PBEsol, Reuss's bound at 300 K predicts that YSiB (space group P6̄m2) has a Reuss bulk modulus at 300 K by PBEsol of 130 GPa.
a learned potential, quasi-harmonic to first order, on a structure that the potential relaxed and DFT didn't predicts that Ga₈Pd₂Ru₆La (space group I4/mmm) has a mean linear thermal expansion at 300 K by a learned potential of 10.9 10⁻⁶/K, a mean linear thermal expansion from 300 to 1000 K by a learned potential of 11.4 10⁻⁶/K, a mean Grüneisen parameter at 300 K by a learned potential of 2.09, a thermal pressure coefficient at 300 K by a learned potential of 5.36 MPa/K, a thermal expansion along a at 300 K by a learned potential of 8.1 10⁻⁶/K and a thermal expansion along b at 300 K by a learned potential of 8.1 10⁻⁶/K.
r2SCAN+rVV10 predicts that TlOBr (space group Pmmn) has a density-of-states mass of the electrons of 0.21 mₑ, an electron mass in the lightest direction of 0.18 mₑ, an electron mass in the heaviest direction of 0.24 mₑ, an electrons' distance to the next band at their edge of 2.44 eV, a density-of-states mass of the holes of 4.87 mₑ and a hole mass in the lightest direction of 0.75 mₑ.
PBEsol gives Dy2Hg2Sn (space group P4/mbm) an energy of formation of -0.57 eV/atom.
Boltzmann equation in r2SCAN gives BaB2Se4 (space group I422) (temperature: 300) a mean lattice thermal conductivity at 300 K by the Boltzmann equation in r2SCAN of 4.63 W/(m K), a lattice thermal conductivity in r2SCAN at 300 K in the worst direction of 1.80 W/(m K), a ratio of the lattice thermal conductivity in r2SCAN at 300 K in the best direction to that in the worst of 5.7, a mean width of the phonons, as a share of their frequency, in r2SCAN at 300 K of 1.5 % and a share of the lattice thermal conductivity that is tunnelling between modes at 300 K by the Boltzmann equation in r2SCAN of 3 %.
r2SCAN+rVV10 predicts that Cd₂SrBa₂As₄ (space group C2/m) has an energy of formation of -1.05 eV/atom.
PBE predicts that TcMoTa₂ (space group Fm3̄m) has a density of 13.99 g/cm³, an energy above competing phases of -46 meV/atom, a cohesive energy of 7.71 eV/atom and a states at Fermi level of 0.60 per eV per atom.
r2SCAN predicts that PbSr₃O₄ (space group R3m) has a hole mass in the heaviest direction of 0.392 mₑ and a holes' distance to the next band at their edge of 2.54 eV.
r2SCAN+rVV10 predicts that TaNa₃O₄ (space group P2/c) has a net moment of 0.00 μB/atom.
r2SCAN gives SnPt₂Rb₂ (space group P3̄m1) an energy of formation of -0.34 eV/atom.
r2SCAN with independent particles and HSE06's gap, where absorption reaches 1 per μm predicts that BaS₃ (space group P4̄2₁m) (gap: HSE06, wavelength: 589, thickness: 500) has a photon energy at which absorption reaches 1 per μm of 2.59 eV.
r2SCAN+rVV10 gives WSCl₄ (space group I4/m) a net moment of 0.00 μB/atom.
r2SCAN+rVV10 gives AgLaPbCl₆ (space group P3) a density of 5.15 g/cm³, an energy above competing phases of 1 meV/atom and a cohesive energy of 3.95 eV/atom.
r2SCAN gives CuSr₂O₂Cl₂ (space group I4/mmm) a volume of 17.7 Å³/atom. In experiments on it, the volume is 17.63 Å³/atom (diffraction).
r2SCAN predicts that AlZnIr₂ (space group P4/mmm) has a density of 14.72 g/cm³, an energy above competing phases of 25 meV/atom, a cohesive energy of 5.47 eV/atom and a states at Fermi level of 0.23 per eV per atom.
r2SCAN+rVV10 predicts that Li₂B₂O₅ (space group P2₁2₁2) has a volume of 8.3 Å³/atom.